Simulation summary

Ba3V2O7 (I4/mmm, No. 139) was studied in DFT (HSE06), where its HSE06 starting-point band gap for G0W0 equals 2.18 eV.
CoIn2 (Fddd, No. 70) was studied in GGA-PBEsol, where its ρ equals 9.04 g cm⁻³, its energy above the convex hull of competing phases equals 39 meV per atom and its DOS at the Fermi level equals 0.76 per eV per atom. Experiment gives it a density of 8.68 g/cm³ (CuMg2 type).
Within r²SCAN, Sc3OsC4 (Immm, No. 71) is found to have an atomic volume of 11.5 Å³/atom. When it is measured, the volume is 11.51 Å³/atom (293 K, diffraction).
HoTiO3Cl (C2/m, No. 12) was studied in r²SCAN+rVV10 (remark: 4f moments left out), where its magnetic moment per atom equals 0.00 μ_B/atom.
Zr6RhTe2 (P-62m, No. 189) was studied in r²SCAN, where its atomic volume equals 21.7 Å³/atom.
the RbCaPO4(001) surface (P2_1/m, No. 11) was studied in r²SCAN, where its γ_surf equals 0.23 J/m^2.
CuGaSnS4 (I-4, No. 82) was studied in r²SCAN, where its atomic volume equals 22.0 Å³/atom.
Within r²SCAN, Al(SeH)Se (Pm) is found to have a ΔH_f of -0.63 eV/atom.